First-principles data

Experimentally, unstrained YPO4 (I41/amd) has an optical gap of 8.55 eV (powder, 7 K, exciton peak in VUV luminescence excitation spectrum). With HSE06@PBE, we obtain for tetragonal YPO4 (yttrium orthophosphate) (space group No. 141) (cell parameters taken from YAsO4) a calculated band gap Eg of 6.99 eV.